Within PBE, Fe2Co3Cu3 in P-4m2 is found to have an average DOS within approximately ±0.2 eV of the Fermi level of 0.702 states/eV per atom, a spin polarization ratio near the Fermi energy of -54.95 % and a maximum atom-resolved spin moment of 2.726 μ_B.

Within PBE, Ir4KO8 in I4/m (+2% uniaxial deformation along [001], cell otherwise fixed) is found to have an average nearest-neighbor distance ⟨dNN⟩ of 2.084 Å, a shortest center-to-vertex distance in the Ir coordination polyhedron of 1.977 Å and a first-shell Ir bond distance (max.) of 2.095 Å.

When MgS (Fm-3m) is measured, the volume is 17.61 Å³/atom (diffraction). Within PET-OMAD-S (machine-learned potential), wurtzite MgS in P63mc is found to have a V/N of 23 A^3/atom.

Within MS2, GaAlSbAs in R3m is found to have a ΔHf of -0.3 eV per atom.

FeIn2MnO6 in P-6m2 (biaxially strained by +3% in the (0001) plane) was studied in PBEsol, where its unit cell dimension a equals 3.450 Å, its lattice parameter c equals 11.65 Å, its mass per unit volume equals 6.035 g/cm³, its average nearest-neighbor distance ⟨dNN⟩ equals 1.999 Å, its shortest center-to-vertex distance in the Mn coordination polyhedron equals 1.883 Å and its first-shell Mn bond distance (max.) equals 1.992 Å.

Ta3Ge2Si4 in C2 was studied in PBE, where its V/N equals 15 A^3/atom.

In2Ga3N5 in R3m (+1% biaxial strain in the (0001) plane) was studied in PBEsol, where its relative change in the (0001) interplanar spacing equals -0.513 %.

Within PET-OMat-S (machine-learned potential), Al3As6B2Ga in P31m is found to have a V/N of 20 A^3/atom.

Within revPBE, NbP2Ta in P-6m2 (biaxially strained by +1.5% in the (0001) plane) is found to have an average Fermi velocity of 3.658 10⁵ m/s.

Within PBEsol, alpha-Ga2O3 in R-3c (+1.5% shear strain between [0001] and [1-100]) is found to have an average nearest-neighbor distance ⟨dNN⟩ of 1.928 Å, a shortest center-to-vertex distance in the Ga coordination polyhedron of 1.926 Å and a first-shell Ga bond distance (max.) of 2.097 Å.

Within PET-OMat-S (machine-learned potential), Co3Mn2Ni3 in P-4m2 (remark: without LO-TO splitting) is found to have a highest Γ-point phonon frequency of 281 cm^-1.

F9Lu2Y in P-3m1 (+3% uniaxial deformation along [11-20], cell otherwise fixed) was studied in SevenNet-l3i5 (machine-learned potential), where its strain energy equals 6.159 meV/atom and its uniaxial stress (tension positive) equals 4.428 GPa.

Within PBE+U, Mg2CrNO6 in Cmcm is found to have a maximum atom-resolved spin moment of 2.910 μ_B.

fluorite-type silica in Fm-3m was studied in PBE, where its energy per atom referenced to the C2221 structure equals 1269 meV/atom.

CdH2InN in P-6m2 was studied in TPSS (remark: doubtful: it includes the strain energy of another functional's geometry), where its ΔHf equals 0.8 eV per atom.

Within PET-OMat-S (machine-learned potential), LaPb2Ru3 in P6/mmm is found to have an elastic tensor component C44 of 58.22 GPa.

When AlAs (zincblende, F-43m) is measured, the electron mass is 0.35 m_e (300 K). WZ aluminum arsenide was studied in PBEsol, where its average electron effective mass equals 0.29 mₑ.

As measured, unstrained ZrO2 (tetragonal, P42/nmc) has a highest zone-centre phonon of 648 cm⁻¹ (powder, Raman spectroscopy). Within PBE, ZrO2 in P42/nmc (-3.6% biaxial strain in the (110) plane, other dimensions held) (remark: without LO-TO splitting) is found to have a highest Γ-point phonon frequency of 683 cm^-1.

When WO3 (P21/c) is measured, the smallest direct gap is 3.5 eV (direct optical gap, photoelectrochemical). ReO3-type tungsten trioxide was studied in r2SCAN, where its calculated Eg^dir equals 1.597 eV.

Within mBJ, SnMgSiGeN4 in Cm (+2% biaxial strain in the (001) plane) is found to have an average electron effective mass of 0.76 mₑ.

FePd3 in P4/mmm was studied in PET-OMat-S (machine-learned potential) (remark: not the ground state), where its Hill-averaged shear modulus GH equals 56.49 GPa, its Young's modulus E in the Hill approximation equals 147.6 GPa, its elastic tensor component C11 equals 215.7 GPa, its elastic tensor component C12 equals 56.92 GPa, its elastic tensor component C13 equals 105.6 GPa and its elastic tensor component C33 equals 178.1 GPa.

tantalum pentoxide in Cmmm was studied in PBE, where its energy per atom referenced to the Pmmn structure equals 0.41 meV/atom.

Within PBE, Ca2MoO8W in C2 (biaxially strained by -1% in the (010) plane) is found to have a V/N of 14 A^3/atom.

Within PBEsol, AlCoRu in Cmcm (biaxially strained by +2% in the (001) plane) (remark: doubtful) is found to have a strain energy of 11.61 meV/atom.

Experimentally, AlCu (C2/m) has a formation enthalpy of -39.9 kJ/mol (η2). eta2-AlCu (initialized in the C2/m phase) was studied in PBEsol, where its ΔHf equals -0.2 eV per atom.

Within PBEsol, N2NaTa in R-3m is found to have a calculated band gap of 1.2 eV.

GeO8SnZr2 in Cmm2 was studied in PBEsol (remark: doubtful), where its lattice parameter c equals 6.328 Å and its avg. NN distance at the Zr site (6 neighbors) equals 2.093 Å.

Experimentally, Te (P3121) at ambient pressure has a volume of 34.00 Å³/atom (diffraction). tellurium in Pm-3m (under 2 GPa) was studied in PBEsol, where its V/N equals 30 A^3/atom.

Within HSE06, disilicon dinitride oxide in Cmc21 is found to have a calculated band gap of 6.4 eV.

Within PBE+D3(BJ), WMoS2Se2 in Cm (-0.5% biaxial strain in the (100) plane) is found to have a unit cell dimension a of 25.52 Å, a unit cell dimension b of 3.197 Å, a lattice parameter c of 5.533 Å, a mass per unit volume of 7.552 g/cm³, an average nearest-neighbor distance ⟨dNN⟩ of 2.443 Å and a shortest center-to-vertex distance in the Mo coordination polyhedron of 2.401 Å.

Within r2SCAN, YbSi in Cmcm (+1.6% uniaxial strain along [100], other dimensions held) is found to have a lowest zone-center optical phonon frequency (negative if imaginary) of 82.71 cm^-1.

barium ditelluride in I4/mcm (biaxially strained by +1% in the (001) plane) was studied in PBE, where its V/N equals 40 A^3/atom.